Simulation summary

* strontium silver lead chloride (SrAg2PbCl6) (R-3, No. 148): HISS theoretical lowest direct bandgap 5.346 eV
* ZrS2 (R-3m): HSE theoretical lowest direct bandgap 2.468 eV
* InAl2Sb3 (Imm2): HSE theoretical lowest direct bandgap 1.553 eV
* CsBiS2 (R-3m): r²SCAN theoretical lowest direct bandgap 1.985 eV; vs lab value: CsBiS2 (β, CsSbS2 type, P21/c): band gap 1.43 eV
* indium aluminum phosphide (In5Al3P8) (Cm, No. 8): r²SCAN+SOC theoretical lowest direct bandgap 1.827 eV
* chalcopyrite MgSnP2, uniaxial [110] strain of +2.4%: HSE theoretical lowest direct bandgap 2.004 eV
* cesium copper cadmium sulfide (CsCuCdS2) (Cmme, No. 67): PBE0 theoretical lowest direct bandgap 4.176 eV
* yttrium pyrogermanate (C2/m, No. 12), +2% biaxial (001) strain at constant perpendicular cell length: evGW0@r²SCAN theoretical lowest direct bandgap 6.569 eV
* Cs2MgCdAs2 (P-4m2): HSEsol theoretical lowest direct bandgap 1.212 eV
* SrPb2O2I2 (C2/m, No. 12), +1% (001) biaxial strain: rVV10 theoretical lowest direct bandgap 2.378 eV
* iridium tin selenide (IrSnSe) (P21/c, No. 14): SOGGA11 theoretical lowest direct bandgap 0.900 eV
* germanium monohydride (R-3m, No. 166): PBE0 theoretical lowest direct bandgap 2.437 eV
* YCuOS (P4/nmm, No. 129): DFT-LDA theoretical lowest direct bandgap 1.712 eV
* lanthanum yttrium molybdenum nitride (LaYMo2N6) (Pm, No. 6), uniaxial [001] strain of +1.2%: HSE theoretical lowest direct bandgap 2.212 eV
* YLuNbAsO8 (I-4m2): DD-RSH-CAM theoretical lowest direct bandgap 7.620 eV
* yttrium oxytelluride (I4/mmm, No. 139), P = 10 GPa: DD-RSH-CAM theoretical lowest direct bandgap 3.414 eV
* CaSr2Sb2 (P-3m1): GW (G₀W₀@r²SCAN) theoretical lowest direct bandgap 1.565 eV
* In3Al4As7 (R3m): SOGGA11 theoretical lowest direct bandgap 0.750 eV
* magnesia (P42/mnm, No. 136): HSE theoretical lowest direct bandgap 5.129 eV; vs lab value: MgO (rock salt, Fm-3m): band gap 7.7 eV
* SnHfSiGeO7 (P1, No. 1), uniaxial [001] strain of -3.6%: LAK theoretical lowest direct bandgap 3.543 eV
* lanthanum lithium fluoride (LaLi5F8) (I-4m2, No. 119): HSE theoretical lowest direct bandgap 9.631 eV
* lonsdaleite silicon: SCAN theoretical lowest direct bandgap 1.416 eV; vs lab value: Si (phase not stated): smallest direct gap 3.4 eV (4.2 K, at the Γ point)
* calcium bismuth oxide (Ca4Bi6O13) (Amm2, No. 38), P = 15 GPa: HSE theoretical lowest direct bandgap 2.734 eV; vs lab value: Ca4Bi6O13 (Amm2) at ambient pressure: band gap 2.82 eV (powder, diffuse reflectance)
* Hf3S3Se2Te (P3m1, No. 156), +2.25% (0001) biaxial strain: r²SCAN+D3(BJ)-ATM (remark: doubtful: the gap is so narrow that the bands may be crossed or inverted) theoretical lowest direct bandgap 0.490 eV